Calculated properties

According to revTPSS, pyrite-type rhodium diselenide has a volume per atom of 18.1 Å^3/atom. In experiments on RhSe2 (Pa-3), the volume is 17.84 Å³/atom (diffraction).
According to RPBE, monoclinic chlorate of potash has a volume per atom of 21.3 Å^3/atom. Measurements on it find a volume of 17.05 Å³/atom (diffraction).